Simulation summary

At the OFR2 level, the neutral V_{Au} defect in BaPd₂Au₄ [#139] (supercell size: 28 atoms, reference: pure elements) (remark: doubtful: it includes the strain energy of another functional's geometry) shows a formation enthalpy of 0.88 eV.

According to DFT-HSE06, the neutral Ga_{La} defect in La₂Pd₄GaAs₃ [#115] (supercell size: 30 atoms, reference: pure elements) (remark: doubtful: it includes the strain energy of another functional's geometry) has a formation enthalpy of 4.60 eV.

According to DFT-r2SCAN, a neutral Bi-on-Pd antisite (11-fold site) in Pd5BiAs [P4/mmm] (28-atom cell, from the pure elements) has a formation enthalpy of 2.16 eV.

At the DFT-PBEsol level, the neutral Si_{Pt} defect in Ca₂PtSi [#160] (supercell of 28 atoms) shows a D(E) averaged from about 0.4 eV below to about 0.4 eV above E_F of 0.656 states/eV per atom.

According to DFT-HSE06, AgZn3InS5 [P1] has a calculated largest energy gap near the Fermi level of 2.401 eV and a calculated occupied-unoccupied gap of 2.401 eV.

At the DFT-PBEsol level, the S_{Se} defect in In₂TeSe [#166] (on 1 of 7 sublattice sites) shows a substitutional energy of 0.08 eV.

At the DFT-PBEsol level, the neutral V_{Te} defect (site 5 of 5) in Pb₄Sn₃Se₂Te₅ [#8] (supercell size: 42 atoms, reference: pure elements) shows a formation enthalpy of 2.05 eV.

According to optB88-vdW, H substituting for O in HgO [P3221] (8.33% H) has a calculated largest energy gap near the Fermi level of 1.259 eV and a calculated occupied-unoccupied gap of 0.000 eV. Measurements on undoped HgO (Pnma) find a band gap of 2.2 eV.

According to DFT (LDA), ScIrGa [#62] (remark: doubtful: it includes the strain energy of another functional's geometry) has a formation energy of -0.86 eV/atom.

At the vdW-DF3-opt2 level, the P_{N} defect in Ti₄InBiN₂ [#187] (on 1 of 8 sublattice sites) shows a D(E) averaged from about 0.4 eV below to about 0.4 eV above E_F of 0.671 states/eV per atom.

At the revPBE0 level, a neutral O vacancy (next to 5 Li and 1 Ta) in Li3TaO4 [C2/m] (48-atom cell) (remark: doubtful: the moment doesn't fit the electron count, so bands are partly filled on this k-mesh) shows a calculated largest energy gap near the Fermi level of 3.234 eV, a calculated occupied-unoccupied gap of 0.000 eV, a total magnetization of the cell of 1 μ_B and a max. atomic spin moment m_s of 0.206 μ_B. Measurements on undoped Li3TaO4 (alloy, Fm-3m) find a band gap of 4.65 eV.

At the DFT-HSE06 level, SrPtPdO₆(112̄0) surface [#149] (5.2 Å thin film) (remark: doubtful: this k-mesh is coarse for a metal) shows a conduction band minimum below the vacuum level of 5.66 eV.